formula  theory  average volume per atom [Å³/atom]  measured
1T-MnO2  r2SCAN+U  11  MnO2 (P42/mnm): volume 9.26 Å³/atom (diffraction)